Calculated properties

open-framework Si (Si24)
functional: r2SCAN+rVV10
volume: 21.6 Å³ per atom
observed: Si (Fd-3m): volume = 20.02 Å³/atom (298 K, diffraction)

cubic Ge5C3 (P-43m)
functional: GFN1-xTB (tight binding)
lowest optical phonon at the zone centre (negative if imaginary): 112.8 cm⁻¹

cubic SnTe (Fm-3m), on the lattice of GeTe
functional: DFT (PBE)
remark: doubtful
density of states within about 0.2 eV of the Fermi level: 0.112 states/eV per atom

orthorhombic OsSnO (Pmn2_1)
functional: DFT (PBEsol)
lowest optical phonon at the zone centre (negative if imaginary): 67.98 cm⁻¹

rhombohedral Mn2Ir4HgGe (R-3m), +3% biaxial strain in the (0001) plane, other dimensions held
functional: DFT (PBE)
calculated band gap: 0.00 eV

trigonal ordered GaP0.5As0.5 (P3m1), +1.5% biaxial strain in the (0001) plane
functional: DFT (PBEsol)
remark: without LO-TO splitting
highest zone-center phonon: 345 cm⁻¹

orthorhombic LaFeO3 (Pnma)
functional: DFT (PBEsol)
volume: 11.2 Å³ per atom
observed: volume = 12.11 Å³/atom (diffraction)

tetragonal CdSnO2 (I4mm)
functional: DFT-LDA
formation energy: -1.41 eV per atom

trigonal Tl2LiInCl6 (P-3m1), at 4 GPa
functional: DFT (PBE)
lattice constant a: 6.789 Å
lattice constant c: 5.902 Å
density: 5.239 g/cm³
mean distance to the nearest neighbour: 2.669 Å
shortest distance from In to its first shell of neighbours: 2.502 Å
longest distance from In to its first shell of neighbours: 2.502 Å

orthorhombic Lu2ScNb (Pmm2)
functional: DFT-LDA
density: 9.056 g/cm³
mean distance to the nearest neighbour: 3.092 Å
lattice constant a: 3.167 Å
lattice constant b: 5.005 Å
lattice constant c: 5.644 Å
mean distance from the Lu site to its 12 nearest neighbours: 3.165 Å

Ti2Mo9Cu (C2/m)
functional: SevenNet-0 (machine-learned potential)
remark: without LO-TO splitting
highest zone-center phonon: 221 cm⁻¹

BiSb3SeTe5 (R3m), -2% biaxial strain in the (0001) plane
functional: PBE+D3(BJ)
lattice constant a: 4.173 Å
lattice constant c: 60.63 Å
density: 7.036 g/cm³
mean distance to the nearest neighbour: 3.007 Å
shortest distance from Te to its first shell of neighbours: 2.980 Å
longest distance from Te to its first shell of neighbours: 3.214 Å

L21 Ni2CuSn
functional: optB88-vdW
formation energy: -0.07 eV per atom

HfNbSe4, 2D sheet, +1% uniaxial strain in its plane, at right angles to a shortest lattice vector, other dimensions held
functional: WC
remark: doubtful
density of states within about 0.2 eV of the Fermi level: 0.438 states/eV per atom

hexagonal AlSb (P6_3/mmc), at 0.5 GPa
functional: BLYP+SOC
density of states within about 0.2 eV of the Fermi level: 0.391 states/eV per atom
mean Fermi velocity: 7.644 10⁵ m/s

RbLiS (P63/mmc)
functional: r2SCAN meta-GGA
calculated band gap: 2.94 eV